[DFT (PBE)] La-Ga compound La3Ga [Pm-3m], (111) slab: work function = 2.99 eV
[r2SCAN meta-GGA] ordered W0.75Mo0.25C [Imm2]: magnetic moment = 0.00 μB per atom
[HSE06 hybrid DFT] beta-AgI [P63mc]: calculated band gap = 2.53 eV; vs observed: band gap 2.8 eV
[r2SCAN meta-GGA] FeBrCl [P2221]: formation energy = -0.86 eV per atom